Simulation summary

DFT-HSE06 predicts that alpha-CuAlBr4 [P-42c, tetragonal] has a cell parameter a of 5.975 Å, a lattice constant c of 10.51 Å, a mass density of 3.629 g cm⁻³, an average nearest-neighbor distance ⟨dNN⟩ of 2.348 Å and a shortest interatomic distance of 2.317 Å. Experiment gives it a = 5.732, c = 10.605 Å (single crystal, single-crystal X-ray diffraction).
DFT-r2SCAN gives Rh6In3B2Sn2 [P-62m, hexagonal] a cell parameter a of 6.564 Å and a lattice constant c of 5.622 Å.
DFT-r2SCAN gives Sn substituting for Pt in WPt2 [Immm] (1 in 18) a cell parameter a of 2.776 Å, a b-axis length of 3.993 Å, a lattice constant c of 8.320 Å, a doped-site bond distance d_avg, averaged over the 12 nearest neighbours of 2.829 Å and a ΔV/V (per-atom volumes) of 1.322 %.
DFT-PBEsol predicts that intermetallic FeCo4Ni3 [R3m, rhombohedral] has a cell parameter a of 2.450 Å, a lattice constant c of 48.40 Å, a mass density of 9.259 g cm⁻³, an average nearest-neighbor distance ⟨dNN⟩ of 2.444 Å and a shortest interatomic distance of 2.424 Å.
r2SCAN+rVV10 gives ZnSe [P4/nmm] a cell parameter a of 4.071 Å, a lattice constant c of 5.374 Å, a mass density of 5.384 g cm⁻³, an average nearest-neighbor distance ⟨dNN⟩ of 2.503 Å and an average distance from Se to its 4 nearest neighbors of 2.503 Å. Measurements on ZnSe (F-43m) find a density of 5.27 g/cm³ (300 K).
DFT-r2SCAN predicts that intermetallic Ag2In2Sn [P4/mbm, tetragonal] has a cell parameter a of 8.232 Å, a lattice constant c of 3.319 Å, a mass density of 8.329 g cm⁻³, an average nearest-neighbor distance ⟨dNN⟩ of 2.945 Å and a shortest interatomic distance of 2.853 Å.
DFT-r2SCAN predicts that intermetallic Ba2MgAu6Al [R-3m, rhombohedral] has a cell parameter a of 6.901 Å, a lattice constant c of 18.27 Å, a mass density of 9.969 g cm⁻³, an average nearest-neighbor distance ⟨dNN⟩ of 2.725 Å and a shortest interatomic distance of 2.516 Å.
DFT-r2SCAN predicts that TiFe2Ga [Fm-3m] (remark: doubtful: the cell may not be fully relaxed) has a cell parameter a of 5.786 Å. When it is measured, a = 5.854 Å (diffraction).
DFT-r2SCAN predicts that an Au-on-Ag substitution in Ba2RhAgN (barium rhodium silver nitride) [P4/mmm, tetragonal] (1/6 substitution) has a cell parameter a of 5.766 Å, a lattice constant c of 3.798 Å, a doped-site bond distance d_avg, averaged over the 8 nearest neighbours of 3.424 Å and a ΔV/V (per-atom volumes) of -0.221 %.
DFT-r2SCAN predicts that an I-on-Po substitution in FrYPo2 [P63/mmc, hexagonal] (I doping level: 25%) has a cell parameter a of 4.625 Å, a lattice constant c of 18.51 Å, a doped-site bond distance d_avg, averaged over the 3 nearest neighbours of 3.250 Å and a ΔV/V (per-atom volumes) of -1.279 %.
r2SCAN+D3(BJ) predicts that PdSnS4 [P-1] has a cell parameter a of 3.602 Å, a b-axis length of 5.902 Å, a lattice constant c of 6.183 Å, a mass density of 4.770 g cm⁻³, an average nearest-neighbor distance ⟨dNN⟩ of 2.425 Å and an average distance from Pd to its 6 nearest neighbors of 2.402 Å.
DFT-r2SCAN predicts that In substituting for Zn (site 2 of 4) in Hg3Zn4Te7 [P1] (1 in 8) has a cell parameter a of 4.496 Å, a b-axis length of 10.09 Å, a lattice constant c of 11.05 Å, a doped-site bond distance d_avg, averaged over the 4 nearest neighbours of 2.881 Å and a ΔV/V (per-atom volumes) of 2.831 %.
DFT-r2SCAN predicts that intermetallic Au2GaSn2 [Cmc21, orthorhombic] has a cell parameter a of 4.296 Å, a b-axis length of 13.06 Å, a lattice constant c of 8.577 Å, a mass density of 9.675 g cm⁻³, an average nearest-neighbor distance ⟨dNN⟩ of 2.684 Å and a shortest interatomic distance of 2.624 Å.
DFT-r2SCAN predicts that ZrRh6Ge4 [P-6m2] has a cell parameter a of 7.151 Å and a lattice constant c of 3.737 Å.
DFT-r2SCAN gives BaLaCuS2Se [Cmcm, orthorhombic] a cell parameter a of 4.190 Å, a b-axis length of 13.79 Å and a lattice constant c of 11.13 Å.
DFT-PBEsol gives Pt substituting for Ag (site 1 of 2) in Ag2SiS3 [Cc] (1 in 12) a cell parameter a of 6.631 Å, a b-axis length of 11.99 Å, a lattice constant c of 6.404 Å, a doped-site bond distance d_avg, averaged over the 4 nearest neighbours of 2.432 Å and a ΔV/V (per-atom volumes) of -0.236 %.
DFT-r2SCAN gives a Hf-on-Ag substitution in chalcopyrite AgInTe2 (1/10 substitution) a cell parameter a of 6.531 Å, a lattice constant c of 12.99 Å, a doped-site bond distance d_avg, averaged over the 4 nearest neighbours of 2.791 Å and a ΔV/V (per-atom volumes) of 1.610 %.
DFT-r2SCAN gives BaAgAlGaSn [C2, monoclinic] a cell parameter a of 6.545 Å, a b-axis length of 11.76 Å, a lattice constant c of 4.574 Å, a mass density of 6.093 g cm⁻³, an average nearest-neighbor distance ⟨dNN⟩ of 2.877 Å and an average distance from Ga to its 4 nearest neighbors of 2.762 Å.
DFT-r2SCAN gives Al substituting for Mg in MgAgCl3 [P-31m] (1 in 6) a cell parameter a of 6.588 Å, a lattice constant c of 6.188 Å, a doped-site bond distance d_avg, averaged over the 6 nearest neighbours of 2.352 Å and a ΔV/V (per-atom volumes) of 1.124 %.
DFT-r2SCAN gives Ba2ThCu2S5 [C2/m] a cell parameter a of 13.66 Å, a b-axis length of 4.128 Å and a lattice constant c of 9.439 Å. In experiments on Ba2ThCu2S5 (C2/m), a = 13.562, b = 4.116, c = 9.355 Å (100 K, X-ray diffraction, on the paper's own axes).
DFT-HSE06 gives a Nb-on-vanadium substitution in Ca3V2O8 (calcium vanadium oxide) [C2/m, monoclinic] (1/8 substitution) a cell parameter a of 10.09 Å, a b-axis length of 5.563 Å, a lattice constant c of 6.746 Å, a doped-site bond distance d_avg, averaged over the 4 nearest neighbours of 1.834 Å and a ΔV/V (per-atom volumes) of 1.716 %.
DFT-r2SCAN predicts that La2AgNi3As4 (lanthanum silver nickel arsenide) [P-4m2, tetragonal] has a cell parameter a of 4.322 Å, a lattice constant c of 9.675 Å, a mass density of 7.916 g cm⁻³, an average nearest-neighbor distance ⟨dNN⟩ of 2.591 Å and an average distance from Ag to its 4 nearest neighbors of 2.580 Å.
DFT-PBEsol gives a N-on-C substitution in Ni6Zn2C (nickel zinc carbide) [P4/mmm, tetragonal] (1/4 substitution) a cell parameter a of 3.692 Å, a lattice constant c of 6.943 Å, a doped-site bond distance d_avg, averaged over the 6 nearest neighbours of 1.841 Å and a ΔV/V (per-atom volumes) of 0.011 %.
DFT-PBEsol predicts that a Ru-on-Co substitution (next to 6 Co, 2 Ir and 4 W) in intermetallic WIrCo2 [Ama2, orthorhombic] (1/16 substitution) has a cell parameter a of 4.193 Å, a b-axis length of 9.124 Å, a lattice constant c of 5.218 Å, a doped-site bond distance d_avg, averaged over the 12 nearest neighbours of 2.619 Å and a ΔV/V (per-atom volumes) of 0.804 %.